Simulation summary

At the WC level, hexagonal NbMo3Te8 (P-6m2) shows a density of states within about 0.4 eV of the Fermi energy of 0.279 states/eV per atom.

At the GGA-PBE level, cubic BeTe2 (Pa-3) shows an atomic volume of 23.2 Å³/atom.

At the SCAN level, Cd3PSb (Cmme) shows a density of states within about 0.4 eV of the Fermi energy of 0.275 states/eV per atom.

According to GLLB-SC, trigonal MgCdTe2 (P3m1) (at 8 GPa) has an effective mass of electrons of 0.16 m₀.

According to HSE06@PBE, trigonal Rb2PtC2 (P-3m1) (on the lattice of Cs2PtC2) has a computed bandgap of 1.71 eV.

At the PW91 level, rhombohedral ZnTlGaO4 (R3m) shows an atomic volume of 12.9 Å³/atom.

At the PBE+D3(BJ) level, tetragonal WSe3 (P4/ncc) shows an effective mass of electrons of 0.33 m₀.

According to r2SCAN meta-GGA, orthorhombic VRuO4 (Cmmm) (+1.2% uniaxial strain along [001]) has a computed bandgap of 0.00 eV.

According to SevenNet-l3i5 (machine-learned potential), monoclinic Pd3PtGe2Sn2 (Pm) (remark: without LO-TO splitting) has a highest Γ-point phonon frequency of 186 cm-1.

At the r²SCAN+D3(BJ) level, SnPt2Se6 (P-3m1) shows a ΔHf of -0.44 eV atom⁻¹.

At the DFT-LDA level, cubic MnAu (Pm-3m) (-0.5% uniaxial strain along [001]) shows an atomic volume of 15.0 Å³/atom.

According to GGA-PBE, rhombohedral InGaAsSb (R3m) (at 2 GPa) (remark: without LO-TO splitting) has a highest Γ-point phonon frequency of 240 cm-1.

At the MACE-MPA-0 (machine-learned potential) level, tetragonal SnSi3O8 (P-4) (remark: without LO-TO splitting) shows a highest Γ-point phonon frequency of 1081 cm-1.

At the GGA-PBE level, PbF2 (P42/mnm) (remark: doubtful: it includes the strain energy of another functional's geometry) shows a total energy with respect to the Pnma structure of 20.92 meV/atom.

At the PET-OMat-S (machine-learned potential) level, SbFeNi2O6 (R3) (-1% biaxial strain in the (0001) plane) shows a strain energy of 2.288 meV/atom and an average in-plane stress (σxx + σyy)/2 (tensile > 0) of -3.333 GPa.

At the MACE-MPA-0 (machine-learned potential) level, rhombohedral Mg2CdZn2Se5 (R3m) (remark: without LO-TO splitting) shows a highest Γ-point phonon frequency of 310 cm-1.

According to GGA-PBEsol, Sr2TiSnO6 (Fm-3m) (+3% uniaxial strain along [110], other dimensions held) has a hole conductivity effective mass (directional harmonic mean) of 1.134 m₀, a strain energy of 9.628 meV/atom and a uniaxial stress (tension positive) of 8.316 GPa.

According to GGA-PBE, tetragonal ZrTiS4 (P-4m2) (at 4 GPa) (remark: doubtful: the gap is so narrow that the bands may be crossed or inverted) has a computed smallest direct gap of 0.278 eV.

According to r2SCAN meta-GGA, orthorhombic TiCoNi2Al2 (Amm2) (at 12 GPa) has an atomic volume of 11.6 Å³/atom.

According to SevenNet-l3i5 (machine-learned potential), fluorite-type CoSi2 (Fm-3m) (-1% biaxial strain in the (111) plane) has a minimum optical phonon frequency ω_min at the Γ point (imaginary modes negative) of 288.9 cm-1.

According to GGA-PBEsol, Fe2Co3Ni3 (P-4m2) (-2.4% biaxial strain in the (001) plane, other dimensions held) has a total magnetic moment per atom of 1.46 Bohr magnetons per atom.

At the PET-OMAD-S (machine-learned potential) level, cubic KSbO3 (Fd-3m) shows an atomic volume of 14.6 Å³/atom. Measurements on KSbO3 (R-3) find a volume of 15.11 Å³/atom (diffraction).

According to DFT-LDA, an ultrathin sheet of ZrNBr (-2% biaxial strain in its plane) (remark: without LO-TO splitting) has a highest Γ-point phonon frequency of 708 cm-1.

According to GGA-PBE, trigonal Fe2Ni (P-3m1) (-2.4% biaxial strain in the (0001) plane) has an atomic volume of 11.1 Å³/atom.

At the r2SCAN meta-GGA level, cubic Mg3CdO4 (Pm-3m) (+2% biaxial strain in the (001) plane, other dimensions held) shows a strain energy of 8.570 meV/atom and an average in-plane stress (σxx + σyy)/2 (tensile > 0) of 6.649 GPa.

According to PET-OMAD-S (machine-learned potential), trigonal InGaBP3 (P3m1) has a second-order elastic constant C44 of 37.84 GPa, a VRH Poisson's ratio of 0.290, an empirically estimated Vickers hardness of 6.268 GPa, a longitudinal sound speed in the polycrystalline material of 5.736 km s⁻¹, an isotropic aggregate VS of 3.117 km s⁻¹ and a Debye characteristic temperature from elastic data of 390.2 K.

At the PET-OMat-S (machine-learned potential) level, MgCd2Zn2S5 (R3m) shows a minimum optical phonon frequency ω_min at the Γ point (imaginary modes negative) of 35.81 cm-1.

At the GGA-PBEsol level, Ru2Co2NiSi10 (Cm) shows an atomic volume of 13.5 Å³/atom.

At the DFT-LDA level, rhombohedral SnGeSeTe (R3m) shows a bulk modulus K of 46 GPa.

At the PBE+U level, LiNiSbO4 (Imma) shows a ΔHf of -1.89 eV atom⁻¹.

At the GGA-PBEsol level, orthorhombic NiMn (Amm2) (at 15 GPa) shows a largest Mn–ligand distance in the first coordination shell of 2.436 Å and a relative volume variation of -6.748 %.

According to GGA-PBEsol, Ruddlesden-Popper Sr2SnO4 (I4/mmm) (-1% biaxial strain in the (100) plane) has a computed smallest direct gap of 3.407 eV. Measurements on unstrained Sr2SnO4 (Cmce) find an optical gap of 4.6 eV (roughly, at an unstated temperature, by optical absorption).